## cubic Pt2Gd (Fd-3m)
PET-OMATPES (a learned potential that was trained on r2SCAN), at its own relaxed structure and not DFT's results
E_f: -1.16 eV/atom
experiment: formation enthalpy -299.9 kJ/mol, or -1.036 eV/atom (powder, direct synthesis calorimetry)